Computed values

- MgCuInTe3 in Cm, (010) surface, 4.4 Å film: DFT (LDA) (remark: doubtful: it includes the strain energy of another functional's geometry) surface energy γ 0.37 J/m2
- monoclinic Cu$_{4}$NiPt$_{2}$ in C2/m: BEEF-vdW near-Fermi-level density of states (DOS, window half-width ≈ 0.4 eV) 0.630 states/eV per atom
- orthorhombic CuPN$_{2}$ in Fdd2: DFT-r2SCAN unit-cell parameter a 6.308 Å, length of lattice vector b 6.308 Å, cell length c 7.671 Å, mass per unit volume 5.332 g/cm3, mean NN distance 1.757 Å, average distance d$_{avg}$ from N to the 2 nearest atoms 1.643 Å
- tetragonal VTaSi$_{2}$P$_{2}$ in P4mm: DFT-r2SCAN near-Fermi-level density of states (DOS, window half-width ≈ 0.4 eV) 0.223 states/eV per atom
- MgPSe$_{3}$, Bi$_{\mathrm{Se}}$ in a sheet, 1 of 24 replaced: DFT (LDA) (remark: doubtful) EA 5.20 eV
- cubic AlFeCo$_{2}$ in Fm$\bar{3}$m, Pt$_{\mathrm{Co}}$, 1 of 16 replaced: BEEF-vdW (remark: doubtful: it includes the strain energy of another functional's geometry) substitution energy E$_{sub}$ -0.35 eV
- tetragonal PdBaSi$_{3}$ in I4mm, (100)-oriented surface, 8.7 Å thick film: DFT-r2SCAN (remark: doubtful) near-Fermi-level density of states (DOS, window half-width ≈ 0.2 eV) 0.365 states/eV per atom
- YPd4Au3 in Pmma, Cd substituting for Pd (site 1 of 2), 1 in 16: DFT-r2SCAN substitution energy E$_{sub}$ 0.13 eV
- rhombohedral Ru$_{5}$Mo$_{2}$ in R$\bar{3}$m, (0001)-oriented surface, 15.5 Å thick film: r²SCAN+D3(BJ)-ATM+SOC near-Fermi-level density of states (DOS, window half-width ≈ 0.2 eV) 1.094 states/eV per atom
- tetragonal cadmium gallate in P$\bar{4}$2m: DFT-HSE06 calculated largest gap near E$_{F}$ 3.135 eV, calculated electronic gap between occupied and empty levels 3.135 eV; vs lab value: CdGa2O4 (Fd-3m): band gap 3.5 eV (powder, diffuse reflectance)
- Co2TlSe2 in I4/mmm, (101) surface, 3.6 Å film: DFT-PBEsol (remark: doubtful) degree of spin polarisation around E$_{F}$ -20.03 %, highest spin moment of any atom 0.517 μ_B
- trigonal In$_{6}$Ni$_{3}$Pd in P3m1: DFT-HSE06 (remark: doubtful: it includes the strain energy of another functional's geometry) enthalpy of formation -0.35 eV per atom
- rhombohedral Zn$_{3}$Cd$_{2}$Mg$_{2}$O$_{7}$ in R3m, neutral Va$_{\mathrm{Cd}}$ (site 2 of 2), supercell size: 42 atoms: DD-RSH-CAM (remark: doubtful) calculated largest gap near E$_{F}$ 1.238 eV
- Y2Sc4Ge3O2 in I4/mmm, neutral O vacancy, 33-atom cell, from the pure elements: DFT-PBEsol defect formation energy 6.66 eV
- Nb2IrPdSi2 in Pmc21: DFT-PBEsol elastic-constant Debye temperature T$_{D}$ 456.9 K
- tetragonal Al$_{6}$Ni$_{3}$Pt$_{2}$Ir in P4mm: DFT-r2SCAN unit-cell parameter a 2.909 Å, cell length c 18.35 Å
- Y$_{2}$GeCl$_{2}$, neutral Cl$_{\mathrm{Ge}}$ in a sheet, 45-atom simulation cell, with respect to the elemental phases: PET-OMAD-S (machine-learned potential) defect formation energy -1.52 eV
- monoclinic Ag$_{7}$Pt$_{5}$ in Pm, neutral O$_{\mathrm{i}}$, 36-atom supercell, Pt-rich conditions: DFT-r2SCAN defect formation energy 1.16 eV
- CrCu$_{2}$S$_{4}$, neutral Va$_{\mathrm{Cu}}$ in a sheet, supercell size: 28 atoms: vdW-DF2 EA 5.73 eV
- cubic InMgSrBa in F$\bar{4}$3m, Zn$_{\mathrm{Mg}}$, 1 of 8 replaced: DFT-r2SCAN substitution energy E$_{sub}$ -0.19 eV
- rhombohedral ZnRh$_{3}$Ca$_{2}$ in R$\bar{3}$m, neutral Va$_{\mathrm{Ca}}$, 24-atom simulation cell, with respect to the elemental phases: PET-OMAD-S (machine-learned potential) defect formation energy 2.83 eV
- tetragonal ordered InP$_{0.25}$As$_{0.5}$Sb$_{0.25}$ in P$\bar{4}$m2, neutral Sb$_{\mathrm{i}}$, 32-atom simulation cell, with respect to the elemental phases: DFT-r2SCAN (remark: doubtful) defect formation energy 3.17 eV
- orthorhombic Ni$_{3}$IrGe$_{2}$ in Pmc2$_{1}$: HLE17 near-Fermi-level density of states (DOS, window half-width ≈ 0.4 eV) 0.366 states/eV per atom
- A15 Mo$_{3}$Ge in Pm$\bar{3}$n, In$_{\mathrm{Ge}}$, 1 of 8 replaced: DFT-r2SCAN unit-cell parameter a 4.954 Å, average distance from the dopant site to its 12 nearest neighbors 2.823 Å, change in average atomic volume 1.219 %